At the DFT-PBEsol level, the Ti-Pd-Zn compound Ti2PdZn (P4/mmm) (biaxially strained by +1% in the (001) plane) shows a V/N of 15.2 Å³/atom.
According to DFT-PBE, vanadium niobium nitride (VNb3N4) (R-3m) (pressure: 10 GPa) has an average DOS within approximately ±0.2 eV of the Fermi level of 0.560 states/eV per atom.
According to WC, FeCdO4 (Imma) (at 9 GPa) has a computed band-gap energy of 0.20 eV.
At the PET-MAD-S 1.6 (machine-learned potential) level, the Au-Cu-Sn compound Au2CuSn3 (C2/m) (biaxially strained by -2.4% in the (100) plane) shows a total energy per atom referenced to zero strain of 9.673 meV/atom and an avg. in-plane stress (+ = tension) of -3.100 GPa.
At the MACE-MPA-0 (machine-learned potential) level, indium gallium aluminum nitride (In2GaAlN4) (P3m1) (biaxially strained by +1.6% in the (0001) plane) shows a total energy per atom referenced to zero strain of 5.094 meV/atom and an avg. in-plane stress (+ = tension) of 3.702 GPa.
At the PET-OMat-S (machine-learned potential) level, cadmium mercury selenide (CdHg5Se6) (Pm) shows a V/N of 30.7 Å³/atom.
When unstrained Tc (P63/mmc) is measured, the volume is 14.30 Å³/atom (diffraction). According to vdW-DF-cx, hcp technetium (P63/mmc) (uniaxial strain ε = +1.2% along [1-100]) has a V/N of 14.1 Å³/atom.
At the WC level, AgVOSe (Pmm2) (remark: doubtful: it includes the strain energy of another functional's geometry) shows a formation enthalpy of -0.75 eV/atom.
According to LDA+SOC, ZrTiGe2S8 (Immm) has an average DOS within approximately ±0.4 eV of the Fermi level of 0.239 states/eV per atom.
At the DFT-r2SCAN level, lithium magnesium zirconium oxide (Li2MgZrO4) (I-4m2) (uniaxial strain ε = -0.8% along [001]) shows a total energy per atom referenced to zero strain of 0.201 meV/atom and a uniaxial stress (tension positive) of -0.818 GPa.
According to DFT-PBEsol, a two-dimensional crystal of MnCrO4 (manganese chromate) has a vacuum work function of 7.03 eV.
At the DFT-PBEsol level, NaLiZrMoO6 (R3) shows a wavenumber of the lowest-lying optical phonon at the Brillouin zone centre (negative if imaginary) of 117.6 cm⁻¹ and an ε∞ (isotropic average) of 5.573.